Formula	Space group	System	measured	Functional	Remark	Result
Sn2CdPbSe4	No. 47	-	-	GGA-PBEsol	without LO-TO splitting	maximum zone-center phonon frequency (no LO-TO splitting) 143 1/cm
SrMg2AsP	P3m1	1 + 1 superlattice	-	r²SCAN	-	volume 24.1 Å^3/atom
Zr2Hf	No. 191	biaxially strained by -1% in the (0001) plane	-	r²SCAN	-	volume 22.3 Å^3/atom
ZnPtSi	No. 129	-	-	SevenNet-0 (machine-learned potential)	doubtful: it relaxed to a cell whose proportions differ from the given one's by over 8%	ΔE_f -0.52 eV/atom
RhAs	Pnma	-	volume = 15.09 Å³/atom (diffraction)	GGA-PBEsol	-	volume 15.3 Å^3/atom
NbTaLi2O6	No. 44	-	-	MS0	doubtful: it includes the strain energy of another functional's geometry	ΔE_f -2.71 eV/atom
InGa2AlSb2As2	Cm	-	-	SevenNet-0 (machine-learned potential)	-	volume 28.2 Å^3/atom
PtOsCaSi2	No. 119	-	-	MACE-MPA-0 (machine-learned potential)	-	second-order elastic constant C44 53.62 GPa; Poisson's ratio ν_H in the Hill approximation 0.307; v_L (polycrystal) 4.826 km s⁻¹; isotropic aggregate V_S 2.547 km s⁻¹; θ_D from the mean sound velocity 329.4 K